First-principles data

Experiment gives GeS (orthorhombic (GeS-type, Pnma)) an ionisation energy of 5.7 eV (photoemission).
Q: What does PBEsol+SOC give for GeS (11-20) in R3m, rhombohedral (11.3 Å thick)?
A: The ionization energy is 4.88 eV.